Computed values

Crystal & Symmetry & System & Method & Atomic volume [Å³ per atom] & expt. \\
\hline
Al4RuIr5Ta2 & I4/mmm, #139 & - & r²SCAN & 14.2 & - \\
In3GaP4 & R-3m & at 3 GPa & r²SCAN & 19.1 & - \\
C4N5S3 & P-1 & at 2 GPa & rVV10 & 12.5 & C4N5S3 (P-1) at ambient pressure: volume 14.26 Å³/atom (293 K, diffraction) \\
ordered TiI1.5Br1.5 & Amm2, #38 & - & r²SCAN+D3(BJ) & 32.2 & - \\
CaGeSe2 & Fd-3m, #227 & - & PET-OMat-S (machine-learned potential) & 25.0 & - \\
YCr4Cu3O12 & Im-3 & - & SevenNet-l3i5 (machine-learned potential) & 10.1 & - \\
Cd2Ca6N & Fm-3m, #225 & - & HSE06 & 29.2 & - \\
In2SnS & Cm & - & r²SCAN & 32.1 & - \\